## Pt₂Na₂P₂SO₇ (Cm)
WC results
volume: 15.4 Å³ per atom

## AgCu2AsTe4 (I-42m)
r2SCAN results
volume: 28.0 Å³ per atom

## Fe₇ZnN₂ (I4/mmm)
r2SCAN results
volume: 11.1 Å³ per atom

## ZrMg₂N₂ (P3̄m1), -3% [0001] uniaxial strain
PBEsol results
volume: 13.2 Å³ per atom

## RhScLa (P4/nmm)
r2SCAN results
volume: 23.9 Å³ per atom

## ordered Cd₀.₂Hg₀.₈Se₀.₈Te₀.₂ (I4̄m2)
r2SCAN results
volume: 30.5 Å³ per atom

## RuAl (P2/m)
SG4 results
volume: 13.2 Å³ per atom
experiment: RuAl (Pm-3m): volume 13.39 Å³/atom (diffraction)

## Cu₂CaSi₂ (Fmmm)
PET-OMAD-S (machine-learned potential) results
volume: 15.7 Å³ per atom
experiment: Cu2CaSi2 (I4/mmm): volume 16.32 Å³/atom (diffraction)

## OsSc₂Zn₃ (P4/mmm)
SevenNet-0 (machine-learned potential) results
volume: 16.8 Å³ per atom

## SnCd₄S₅ (I4/mmm)
AM05 results
volume: 20.7 Å³ per atom

## Nb4NiRu (P2/m)
r2SCAN+rVV10 results
volume: 16.1 Å³ per atom

## SbAlO₃ (R3m)
r2SCAN results
volume: 11.4 Å³ per atom

## MgWRh2 (P4/mmm), +3% biaxial strain in the (100) plane
PBEsol results
volume: 15.3 Å³ per atom

## ordered SrS₀.₅Se₀.₅ (R3m)
OFR2 results
volume: 28.5 Å³ per atom

## Cu₂RhSc (I4/mmm)
PBEsol results
volume: 13.7 Å³ per atom

## AgK₂Cs₃Sb₂ (R3̄m), biaxial ε_∥ = -3%, (0001) plane
OFR2 results
volume: 38.0 Å³ per atom

## alpha-NaFeO2-type HfSrN₂ (R3̄m)
CHGNet 0.3.0 (machine-learned potential) results
volume: 14.3 Å³ per atom

## Al₃NiCuIrZr₃ (P6̄)
SOGGA results
volume: 16.2 Å³ per atom

## Ga3AlP3Sb (R3m)
PBEsol results
volume: 22.2 Å³ per atom

## cobalt triantimonide (Im3̄), pressure: 1 GPa
PBEsol results
volume: 22.4 Å³ per atom
experiment: CoSb3 (Im-3) at ambient pressure: volume 23.69 Å³/atom (diffraction)

## AlBa₃O (Pm3̄m)
TM results
volume: 31.8 Å³ per atom

## VWGe (P-62m)
r2SCAN results
volume: 14.7 Å³ per atom

## ZrTiNi2Ge2 (R3m)
HSE06 results
volume: 15.7 Å³ per atom

## Al₂InLuO₆ (P3̄m1)
SevenNet-l3i5 (machine-learned potential) results
volume: 11.3 Å³ per atom

## Mg₂Ca₆N (Fm3̄m)
PBEsol results
volume: 29.6 Å³ per atom

## AuMgSrGe₂ (I4̄m2)
HSE12+SOC results
volume: 21.6 Å³ per atom

## P₂S (P2₁/m)
BEEF-vdW results
volume: 21.7 Å³ per atom

## In2Ga4AsN3Sb2 (P1)
PBEsol results
remark: doubtful: it relaxed to a cell whose proportions differ from the given one's by over 8%
volume: 19.2 Å³ per atom

## La3Ga2 (I4/mmm), +3% biaxial strain in the (001) plane
HSEsol results
volume: 28.3 Å³ per atom

## PtSnZrSe₆ (Cm)
HSE06+D3(BJ) results
volume: 22.5 Å³ per atom

## hexagonal Pd₂Ge, biaxial ε_∥ = -2%, (0001) plane
PBEsol results
volume: 14.6 Å³ per atom

## SnCu₄ (I4/m), biaxial ε_∥ = -0.8%, (001) plane
mBEEF results
volume: 13.3 Å³ per atom